| Compound | Space group | System | Method | Remark | Result | experimental value |
|---|---|---|---|---|---|---|
| tetragonal tungsten(IV) oxide | #88 | - | DFT (r2SCAN) | - | theoretical density 10.76 g cm⁻³; mean distance to the closest neighbouring atom 1.977 Å; cell length c 5.535 Å; average distance from the W site to its 6 nearest neighbors 2.023 Å | WO2 (MoO2 type, monoclinic, P21/c): density 10.82 g/cm³ (X-ray) |
| NbTi2O6 | P-31m | - | MACE-MPA-0 (machine-learned potential) | - | compression modulus 195 GPa | - |
| rhombohedral InBi2Se4 | #166 | - | hybrid DFT (HSE06) | doubtful: it includes the strain energy of another functional's geometry | heat of formation -0.4 eV per atom | - |
| InBi | P4/nmm | +1.6% biaxial strain in the (110) plane | DFT (LDA) | - | volume 30 Å3/atom | unstrained InBi (P4/nmm): volume 29.88 Å³/atom (diffraction) |